Simulation summary

1. trigonal NiPS [P3m1]: BEEF-vdW V/N 16 Å³ per atom [experiment: NiPS (P213): volume 14.16 Å³/atom (diffraction)]
2. RbKPdBr4 [Pmmm]: r²SCAN V/N 36 Å³ per atom
3. tetragonal Ga₂ZnCuLa [I4̄m2]: HSE06 V/N 19 Å³ per atom
4. rhombohedral ordered Al₀.₅Ga₀.₅N [R3m], -0.8% (0001) biaxial strain: PET-OMAD-S+D3(BJ) (machine-learned potential) V/N 11 Å³ per atom
5. rhombohedral ordered In₀.₆Ga₀.₄P₀.₈Sb₀.₂ [R3m], -0.8% (0001) biaxial strain: N12 V/N 24 Å³ per atom
6. CdZn4Se4Te [Imm2], at 2 GPa: MACE-MPA-0+D3(BJ) (machine-learned potential) V/N 24 Å³ per atom
7. rhombohedral LuNa₃I₆ [R3]: r²SCAN V/N 38 Å³ per atom
8. orthorhombic ordered Mg₀.₄Zn₀.₆S [Imm2]: PBEsol V/N 20 Å³ per atom
9. rhombohedral Sb₃As [R3̄m]: optB86b-vdW V/N 29 Å³ per atom
10. trigonal TaHf₂Se₃Te₃ [P3m1], -1.5% (0001) biaxial strain: r²SCAN+D3(BJ) V/N 26 Å³ per atom
11. MgBeZnSe3 [P3m1]: MACE-MPA-0+D3(BJ) (machine-learned potential) V/N 22 Å³ per atom
12. tetragonal Rb₄TeHI [I4mm]: PBEsol V/N 40 Å³ per atom
13. CaMgSe2 [P4/mmm]: PBEsol+D3 V/N 23 Å³ per atom
14. SrCaLa2Au [P4/mmm]: r²SCAN V/N 42 Å³ per atom
15. rhombohedral AgScSeTe [R3̄m]: r²SCAN+SOC V/N 25 Å³ per atom
16. BaSr3C8 [C2]: PET-OMat-S (machine-learned potential) V/N 21 Å³ per atom